Simulation summary

1. As2Se3 (space group C2/m, #12), +3% biaxial strain in the (100) plane: PBE+D3(BJ) calculated band gap 0.3 eV; vs measured: unstrained As2Se3 (amorphous): optical gap = 1.8 eV (approximate)
2. BiLi3O4 (space group Pmn21, #31): RPBE formation energy -1.4 eV/atom
3. Rb3PBr6 (space group Fm-3m, #225), at 1 GPa: GGA-PBE elastic constant C11 44.62 GPa, elastic constant C12 5.45 GPa, elastic constant C44 -8.02 GPa
4. delta-Ni3Sb, -1% uniaxial strain along [001]: GGA-PBE volume 13 Å³/atom; vs measured: unstrained Ni3Sb (Pmmn): volume = 13.02 Å³/atom (diffraction)
5. Cd4SSeTe2 (space group P3m1, #156), P3m1 order with 40% unlike pairs: Stillinger-Weber (force field) volume 30 Å³/atom
6. Ba2SnTiO6 (space group P4/mmm), at 4 GPa: r2SCAN+rVV10 calculated band gap 2.2 eV
7. fcc Co: GGA-PBE net magnetic moment 1.6 μB/atom; vs measured: saturation moment per atom = 1.7 μB (fcc, bulk phase value)
8. SnMgO2, sheet, -3% uniaxial strain along a shortest lattice vector: r²SCAN energy relative to the unstrained cell 3.924 meV/atom, uniaxial stress, positive in tension -0.972 N/m
9. FeRuCTe (space group Pmn21, #31): HSE06 (remark: not the ground state) calculated band gap 0.0 eV
10. MgCdZnO3 (space group P3m1): PBE+D3 calculated band gap 0.6 eV
11. rutile MoO2 (space group P42/mnm, #136), +3.6% uniaxial strain along [001]: CHGNet 0.3.0 (machine-learned potential) volume 12 Å³/atom; vs measured: unstrained MoO2 (P42/mnm): volume = 11.02 Å³/atom (diffraction)
12. Ga2PAs (space group P3m1, #156), P3m1 order with 17% unlike pairs: GFN1-xTB (tight binding) volume 23 Å³/atom